Calculated properties

La3SbBiAs [C2/c] (at 1 GPa) was studied in GGA-PBEsol, where its volume per atom equals 31.8 Å3/atom. Within PET-MAD-S 1.6 (machine-learned potential), Bi2InTe4Cl [C2/m] is found to have a volume per atom of 33.5 Å3/atom. Within r²SCAN+rVV10, rocksalt thallium iodide is found to have a volume per atom of 42.3 Å3/atom. Measurements on TlI (Pm-3m) find a volume of 36.99 Å³/atom (diffraction). Within GGA-PBEsol, CaHN [Pnma] is found to have a volume per atom of 11.0 Å3/atom. CsNa2RhCl6 [R-3] (under an applied pressure of 6 GPa) was studied in PET-MAD-S 1.6 (machine-learned potential), where its volume per atom equals 23.4 Å3/atom. CoNi3Al2 [P2/m] was studied in HSE06 hybrid DFT (remark: doubtful), where its volume per atom equals 11.7 Å3/atom. Within r2SCAN meta-GGA, Cu2AuIn [P4/mmm] is found to have a volume per atom of 15.3 Å3/atom. Ga2AlPAs2 [Imm2] was studied in GGA-PBEsol, where its volume per atom equals 21.9 Å3/atom. Within GFN1-xTB (tight binding), Sn2Ge5Si [P3m1] (+3% strain applied along the [0001] axis) is found to have a volume per atom of 26.2 Å3/atom. Within r²SCAN+D3(BJ), Li2H6SO3 [Amm2] is found to have a volume per atom of 8.9 Å3/atom. A15 V3Sn [Pm-3n] (-0.5% (001) biaxial strain) was studied in HSE06 hybrid DFT, where its volume per atom equals 14.7 Å3/atom. Experiment gives unstrained V3Sn (Pm-3n) a volume of 15.35 Å³/atom (diffraction). Within r2SCAN meta-GGA, two-layer pseudowollastonite (CaSiO3) [C2/c] (+1% biaxial strain in the (001) plane) is found to have a volume per atom of 13.3 Å3/atom. In experiments on unstrained CaSiO3 (C2/c), the volume is 13.27 Å³/atom (diffraction).